Within the RPA on the volume (on PBEsol's orbitals), Li3Sc(BO3)2 (P21/c) is found to have an equilibrium volume V0 within the random phase approximation (RPA) of 9.59 Å^3/atom. In experiments on Li3Sc(BO3)2 (P21/c), the volume is 9.69 Å³/atom (293 K, diffraction).
Li1 O4 Rh1 Sn1 (Imma) was studied in the RPA on the volume (on PBEsol's orbitals), where its equilibrium volume V0 within the random phase approximation (RPA) equals 11.67 Å^3/atom.
antifluorite Li2Se (Fm-3m) was studied in the RPA on the volume (on PBEsol's orbitals), where its equilibrium volume V0 within the random phase approximation (RPA) equals 17.69 Å^3/atom. As measured, Li2Se (Fm-3m) has a volume of 18.05 Å³/atom (diffraction).
Be1 Li3 O3 Rb1 (Cmcm) was studied in the RPA on the volume (on PBEsol's orbitals), where its equilibrium volume V0 within the random phase approximation (RPA) equals 10.50 Å^3/atom.